DFT results

According to LDA, Na₂KPS₄ in I4̄2m (same cell size and shape as Na₂TlPS₄) has a theoretical band gap of 2.30 eV.
At the DD-r2SCANH level, Ag₂AlBSe₄ in I4̄ shows a theoretical band gap of 2.53 eV.
At the evGW0@r2SCAN level, indium oxide (In₂O₃) in Pnma shows a theoretical band gap of 1.20 eV. In the lab, In2O3 (Ia-3) shows a band gap of 2.6 eV.
At the PBEsol level, intermetallic TiPtCuIn in F4̄3m shows a theoretical band gap of 0.00 eV.
At the rSCAN level, TiRu2Al3 in P4/mmm shows a theoretical band gap of 0.00 eV.
At the PBEsol level, RhAsTe in Pmn2₁ shows a theoretical band gap of 0.00 eV.
At the r2SCAN level, Mg₃Zn₄S₅Se₂ in R3m ([0001]–[112̄0] shear strain: +2.4%) shows a theoretical band gap of 2.45 eV.
According to HISS, intermetallic Pd₄ZnCuAl₂ in Cmmm has a theoretical band gap of 0.00 eV.
At the optPBE-vdW level, CuGeTe in Pmn2₁ shows a theoretical band gap of 0.00 eV.
At the optB88-vdW level, rutile MgF2 in P42/mnm (+1.5% shear strain between [001] and [110]) shows a theoretical band gap of 6.87 eV. Measurements on unstrained MgF2 (P42/mnm) find a band gap of 12.4 eV (reflectance).
According to HSE06, intermetallic Au₅In in R32 has a theoretical band gap of 0.00 eV.
At the HSE06+D3(BJ) level, Te₂Se in R3m shows a theoretical band gap of 0.76 eV.
According to HSE06, bismuth sulfide (Bi₂S₃) in R3̄c (under uniaxial strain of +0.8% in the [0001] direction) has a theoretical band gap of 1.69 eV. Measurements on unstrained Bi2S3 (orthorhombic, Pnma) find a band gap of 1.25 eV.
At the GW (G0W0 from HSE06) level, Sn2TiS3Se3 in P3m1 (at 2 GPa) shows a theoretical band gap of 1.13 eV.
According to LDA, YSeF in Pnma has a theoretical band gap of 2.30 eV.
According to TPSS, Al₃AsSb₂ in I4̄m2 (biaxially strained by -2.4% in the (001) plane) has a theoretical band gap of 1.05 eV.